We ran PET-OMat-S (machine-learned potential) on SnCd4Te5 (space group I4/mmm) and found that its average volume per atom is 29.6 Å^3/atom.
We ran r²SCAN on Al2CaC2 (space group P-3m1) and found that its average volume per atom is 13.0 Å^3/atom.
When Cu2BaO2 (space group I4_1/amd) (pressure: 9 GPa) is calculated with rigid-ion Morse (force field) (remark: doubtful: it relaxed to a cell whose proportions differ from the given one's by over 8%), the average volume per atom is 14.0 Å^3/atom. Measurements on Cu2BaO2 (I41/amd) at ambient pressure find a volume of 16.48 Å³/atom (diffraction).
We ran GGA-PBEsol on Cd2MgZn3Se6 (space group P1) and found that its average volume per atom is 24.8 Å^3/atom.
We ran AM05 on strontium aluminosilicate (SrAl2Si2O8) (space group P-3) and found that its average volume per atom is 13.9 Å^3/atom.
We ran r²SCAN on TiCu3 (space group Fm-3m) and found that its average volume per atom is 12.6 Å^3/atom.
When W4Zn3MgO16 (space group P2) is calculated with PET-OMAD-S+D3(BJ) (machine-learned potential), the average volume per atom is 10.8 Å^3/atom.
We ran GGA-PBEsol on Cs2Cu2Cl2IBr (space group Amm2) (+3% uniaxial strain along [001]) and found that its average volume per atom is 30.8 Å^3/atom.
We ran GGA-PBEsol on AgBaBSe3 (space group C2/m) (pressure: 6 GPa) and found that its average volume per atom is 21.6 Å^3/atom.
We ran MACE-MPA-0 (machine-learned potential) on NiFeHfSi2 (space group I-4m2) and found that its average volume per atom is 13.7 Å^3/atom.
We ran r²SCAN on Zn3MgSTe3 (space group Amm2) and found that its average volume per atom is 27.4 Å^3/atom.
We ran HSEsol on Bi3Zn4Ba2P (space group C222) and found that its average volume per atom is 25.5 Å^3/atom.
When BaLi2S2 (space group I4/mmm) is calculated with r²SCAN0, the average volume per atom is 20.1 Å^3/atom.
When 1T-ZrTe2 (space group P-3m1) (+3% uniaxial strain along [1-100]) is calculated with rVV10, the average volume per atom is 31.8 Å^3/atom.
We ran GGA-PBEsol on TaScMg2O6 (space group R3) ((0001) biaxial strain, ε = -0.75%) and found that its average volume per atom is 10.8 Å^3/atom.
We ran r²SCAN-L on AlYLaZn (space group F-43m) and found that its average volume per atom is 24.9 Å^3/atom.
When elpasolite dipotassium sodium hexafluoroaluminate is calculated with GGA-PBEsol, the average volume per atom is 13.4 Å^3/atom. When K2NaAlF6 (Fm-3m) is measured, the volume is 13.36 Å³/atom (diffraction).
We ran PET-MAD-S 1.6+D3(BJ) (machine-learned potential) on AsP5 (space group Cm) and found that its average volume per atom is 20.3 Å^3/atom.
We ran PET-MAD-S 1.6 (machine-learned potential) on wurtzite AlP (space group P63mc) (at 1 GPa) and found that its average volume per atom is 20.3 Å^3/atom.
When AlZnPS (space group R3m) is calculated with GGA-PBEsol, the average volume per atom is 19.8 Å^3/atom.
We ran rVV10 on AuPS2 (space group Cm) (ε_[001] = +2.4%, uniaxial) and found that its average volume per atom is 22.8 Å^3/atom.
We ran SevenNet-0 (machine-learned potential) on CA2 (CaAl4O7) (space group C2/c) and found that its average volume per atom is 12.8 Å^3/atom. In experiments on it, the volume is 12.32 Å³/atom (diffraction).
We ran rev-vdW-DF2 on TlCsGeCl5Br (space group Imm2) and found that its average volume per atom is 28.9 Å^3/atom.
When GaPt2TiSr (space group I-4m2) is calculated with HISS, the average volume per atom is 20.0 Å^3/atom.
When magnesium pyrovanadate (Mg2V2O7) (space group C2/m) is calculated with r²SCAN, the average volume per atom is 12.0 Å^3/atom. Experimentally, Mg2V2O7 (P-1) has a volume of 12.13 Å³/atom (diffraction).
When D019 Fe3Sn (space group P63/mmc) (+0.5% uniaxial strain along [1-100]) is calculated with r²SCAN, the average volume per atom is 14.2 Å^3/atom. When unstrained Fe3Sn (P63/mmc) is measured, the volume is 13.98 Å³/atom (diffraction).
When InScY2N4 (space group P4/mmm) is calculated with PET-MAD-S 1.6 (machine-learned potential), the average volume per atom is 13.4 Å^3/atom.
When Na3Ca3AsSb2 (space group P-62m) is calculated with GGA-PBEsol, the average volume per atom is 26.9 Å^3/atom.
We ran r²SCAN on Zn3Cd2SnTe6 (space group P3m1) and found that its average volume per atom is 33.2 Å^3/atom.
We ran r²SCAN+SOC on ruthenium aluminide (RuAl) (space group Cmme) and found that its average volume per atom is 13.7 Å^3/atom. As measured, RuAl (Pm-3m) has a volume of 13.39 Å³/atom (diffraction).
We ran vdW-DF3-opt1 on LaYS2 (space group R3m) and found that its average volume per atom is 22.9 Å^3/atom.
We ran LDA on ordered AlP0.5Sb0.5 (space group Pmc2_1) and found that its average volume per atom is 24.1 Å^3/atom.